DFT results

CuZn7C2 (P4/mmm); DFT (PBE) (remark: doubtful); electronic density of states at the Fermi level N(E$_F$) 0.332 states/eV per atom
Au4Al5Ga3 (P-42m); DFT (PBEsol); density of electronic states g(E) within roughly 0.4 eV on either side of the Fermi level 0.334 states/eV per atom
4H-zinc(II) selenide, +2.4% (0001) biaxial strain; Stillinger-Weber (force field); volume 23.4 Å3/atom [experimental value: unstrained ZnSe (F-43m): volume 22.76 Å³/atom (diffraction)]
Pt2 S8 Sn1 Ta1 (P2/m), in the TaSnPt$_2$Se$_8$ lattice; r2SCAN+rVV10; density of electronic states g(E) within roughly 0.4 eV on either side of the Fermi level 0.479 states/eV per atom
Ag1 F2 K1 (P$\bar{3}$m1); DFT (PBEsol) (remark: doubtful); m$_h$* (harmonic average over directions) 5.995 mₑ
TiWN2 (P4/mmm); DFT (PBEsol); formation energy -1.02 eV per atom
Fe1 Ge1 Mn1 (P6$_3$/mmc); PW91; density of electronic states g(E) within roughly 0.2 eV on either side of the Fermi level 0.762 states/eV per atom; spin polarization ratio near the Fermi energy -23.67 %; largest atomic spin magnetic moment 2.323 Bohr magnetons
Mg3 O7 Zn4 (R3m); rigid-ion Morse (force field); lowest optical phonon frequency at Γ (imaginary shown as negative) 43.64 1/cm